First-principles data

Formula	Space group	Case	Theory	Remark	Result	expt.
CuCo	Pmma	-	r²SCAN	-	wavenumber of the lowest-lying optical phonon at the Brillouin zone centre (negative if imaginary) 60.41 cm⁻¹	-
Hf2SnS2Se4	P3m1	at 3 GPa	HSE06+D3	-	calculated E_gap 0.91 eV	-
TiPtSi	Pnma	-	PBEsol	-	atomic volume 14.5 A^3/atom	-
V2CoIrSi2	P-4m2	-	r²SCAN	-	atomic volume 14.3 A^3/atom	-
Sm2CrMoO8	I-4m2	+1.5% uniaxial strain parallel to [001]	PBEsol	-	density of states N(E) averaged over approximately EF ± 0.4 eV 1.377 states/eV per atom; spin polarisation in the vicinity of the Fermi level 97.86 %; max. atomic spin moment ms 5.285 Bohr magnetons; energy difference ΔE with respect to the unstrained lattice 1.799 meV/atom; uniaxial stress (tension positive) 2.567 GPa	-
NbW2Ge2Si4	Fmm2	-	PBEsol+DMFT	-	largest long-lived d-shell local moment in the paramagnetic state 0.074 Bohr magnetons; largest instantaneous d-electron local moment 1.700 Bohr magnetons; m*/m_band 1.032	-
Nb4AgAlC2	P-6m2	-	PET-OMat-S (machine-learned potential)	-	wavenumber of the lowest-lying optical phonon at the Brillouin zone centre (negative if imaginary) 62.17 cm⁻¹	-
InSe	I4/mmm	biaxially strained by -2% in the (110) plane	HSE06	doubtful	calculated E_gap 0.24 eV	unstrained InSe (phase not stated): band gap 1.32 eV (0 K)
Ag2Te2Se	C2/m	biaxially strained by -4.5% in the (001) plane	HSE06	-	calculated E_gap 0.00 eV	-
C4H4FN3O	P21/c	at 2 GPa	r²SCAN+D3(BJ)	-	reciprocal of the direction-averaged inverse hole effective mass 2.820 m_e	-
AuNbN2	R-3m	-	HSE06	-	atomic volume 13.2 A^3/atom	-
LiOH	R3m	-	GW (G0W0@PBE)	-	calculated E_gap 7.82 eV	-
Mg2Cd3S5	I-4m2	-	rSCAN	-	atomic volume 24.2 A^3/atom	-
C20H8S2	P21/c	at 2 GPa	HSE06+D3	-	longest S bond length in the first coordination shell 1.754 Å; (V − V0)/V0 -11.09 %	-
ZnSiBiSb	I2_12_12_1	-	MACE-MPA-0 (machine-learned potential)	-	atomic volume 29.7 A^3/atom	-
Pt2AgS4	P2/m	-	r²SCAN	-	lattice parameter a 6.292 Å; lattice constant b 7.146 Å; lattice parameter c 6.823 Å; ρ 7.632 g/cc; mean nearest-neighbour distance 2.386 Å; interaxial angle β in the conventional cell 117.3 °	-
AlYAg2	Fm-3m	-	LDA	-	atomic volume 18.4 A^3/atom	-
La2Au6Zn	P-3m1	-	HSE06	-	bulk modulus K 90 GPa	-
NbCrN	P4/nmm	+0.8% biaxial strain in the (100) plane	revTPSS	-	density of states N(E) averaged over approximately EF ± 0.2 eV 0.371 states/eV per atom	-
Cs4Cu2PBi	Amm2	-	WC	-	calculated E_gap 0.84 eV	-
Ba4Zr3TiO12	P4/mmm	-	r²SCAN+rVV10	-	calculated Eg (direct) 2.390 eV	-
Sc3GaAl4N8	Cm	biaxially strained by +1% in the (010) plane	MACE-MPA-0+D3(BJ) (machine-learned potential)	-	atomic volume 12.0 A^3/atom	-
LaFeO3	R-3c	up-down-up-down spin configuration	HSE06	doubtful	max. atomic spin moment ms 2.608 Bohr magnetons	LaFeO3 (orthorhombic perovskite, Pnma): ordered moment 4.6 μB (for Fe)
Cu4Hg2SnGeSe8	Amm2	-	r²SCAN	-	calculated E_gap 0.00 eV	-
C2H6Se6	P21/c	-	LDA	doubtful: it includes the strain energy of another functional's geometry	E_f 0.25 eV per atom	-
CrFe3	R-3m	-	BLYP	doubtful	density of states N(E) averaged over approximately EF ± 0.2 eV 1.018 states/eV per atom; mean carrier speed at the Fermi energy 2.963 10⁵ m/s; spin polarisation in the vicinity of the Fermi level 23.66 %; max. atomic spin moment ms 2.208 Bohr magnetons	-
PbZn2Se2Te	Immm	-	r²SCAN	-	atomic volume 24.6 A^3/atom	-
Ge2SeTe	-	free-standing 2D crystal, -0.75% equibiaxial in-plane strain	PBEsol	-	energy difference ΔE with respect to the unstrained lattice 1.252 meV/atom; mean normal membrane stress (tension positive) -0.524 N/m	-
Nb5WMo4	P4/mmm	-	PBEsol	-	density of states N(E) averaged over approximately EF ± 0.2 eV 0.638 states/eV per atom; Hill-averaged shear modulus GH 86.53 GPa; E_VRH 231.3 GPa; c11 405.2 GPa; c12 155.4 GPa; c13 148.9 GPa	-
Cs2US4	I4/mmm	-	HSE06	-	c13 8.14 GPa; c33 30.05 GPa; c44 4.16 GPa; Poisson's ratio from the Hill-averaged bulk and shear moduli 0.289	-
MgPd5Cd2	I4/mmm	-	PET-MAD-S 1.6 (machine-learned potential)	-	atomic volume 16.1 A^3/atom	-
BaMgNH	P6_3mc	-	r²SCAN	doubtful	reciprocal of the direction-averaged inverse hole effective mass 1.719 m_e	-